Calculated properties

- ordered PbS0.8Se0.2 in C2/m, monoclinic, +3% equibiaxial strain in (001): DFT-r2SCAN a-axis length 14.53 angstrom, b 4.381 angstrom, cell length c 10.21 angstrom, volumetric mass density 7.307 g/cm³, mean NN distance 2.994 angstrom, distance from sulfur to the closest atom in its first coordination shell 2.976 angstrom
- cubic BAs: PET-OMat-S (machine-learned potential) (remark: without LO-TO splitting) highest phonon wavenumber at q = 0 (without LO–TO splitting) 686 cm⁻¹; vs measured: highest zone-centre phonon 697.7 cm⁻¹ (zinc blende, single crystal, Raman spectroscopy)
- VNb3O8 in Cmmm, orthorhombic: rSCAN average DOS within approximately ±0.4 eV of the Fermi level 0.295 states/eV per atom, electron spin polarization in an energy window around EF 59.68 %, largest local magnetic moment (spin contribution) 2.118 μB
- GeSi5 in P2/m, monoclinic, pressurized to 3 GPa: DFT-PBEsol largest Ge–ligand distance in the first coordination shell 2.416 angstrom, dilatation ΔV/V -3.073 %
- ordered Sn0.25Si0.75 in Fmm2, orthorhombic, (010)-plane biaxial strain: +1.5%, cell clamped out of plane: DFT-PBE strain energy Es 5.445 meV atom⁻¹, average in-plane stress (σxx + σyy)/2 (tensile > 0) 2.226 GPa
- ordered Mg0.2Cd0.4Zn0.4S in R3m, rhombohedral: DFT-PBE K0 58 GPa
- Al6NP5 in C222, orthorhombic: SevenNet-0 (machine-learned potential) K0 100 GPa
- Fe3Co2Ni in Cmmm, -1.5% uniaxial strain along [010]: EAM (force field) (remark: doubtful: it relaxed to a cell whose proportions differ from the given one's by over 8%) mean atomic volume 11.4 Å3/atom